Computed values

crystal, space group, system, method, remark, result, measured
CsRb2MnO4, I-4, on the lattice of CsRb2ReO4, mBJ, -, maximum spin magnetic moment on a single atom 1.403 μ_B, -
cubic perovskite SrFeO3, Pm-3m, spins parallel, DFT (r2SCAN), -, maximum spin magnetic moment on a single atom 3.313 μ_B, "SrFeO3 (cubic perovskite, Pm-3m): ordered moment 2.7 μB (for Fe, spiral order, near-stoichiometric oxygen)"
ZnMnF6, P312, -, WC, -, maximum spin magnetic moment on a single atom 2.674 μ_B, -
Cs2CrBr6, Fm-3m, +2% uniaxial strain along [110], hybrid DFT (HSE06), -, maximum spin magnetic moment on a single atom 3.052 μ_B, -
Sr2FeAsO6, I4/m, spins ferromagnetic, DFT (LDA), -, maximum spin magnetic moment on a single atom 3.834 μ_B; median optical excitation energy 6.861 eV, -
Cr2Se2ClI, Pmm2, +1% biaxial strain in the (001) plane, r2SCAN+SOC, -, maximum spin magnetic moment on a single atom 3.168 μ_B; largest orbital moment magnitude on any atom 0.020 μ_B, -
Mg2MoInO6, R3, +2% biaxial strain in the (0001) plane, DFT (LDA), -, maximum spin magnetic moment on a single atom 0.686 μ_B, -
2H delafossite cuprous chromite, -, -, TM, -, maximum spin magnetic moment on a single atom 2.817 μ_B, "CuCrO2 (R-3m): ordered moment 2.8 μB (single crystal, for Cr, 5 K, neutron diffraction)"
NbMo2CrN2, P4mm, "+3% biaxial strain in the (001) plane, other dimensions held", hybrid DFT (HSE06), doubtful, maximum spin magnetic moment on a single atom 3.016 μ_B, -
MgMn2Sn2O5, Cm, -, DFT-PBEsol, not the ground state, maximum spin magnetic moment on a single atom 3.929 μ_B, -
CaSc2FeO6, R-3, -, hybrid DFT (HSE06), -, maximum spin magnetic moment on a single atom 2.036 μ_B, -
vanadium oxydifluoride, Imm2, spins parallel, r2SCAN+D3(BJ), -, maximum spin magnetic moment on a single atom 1.062 μ_B, -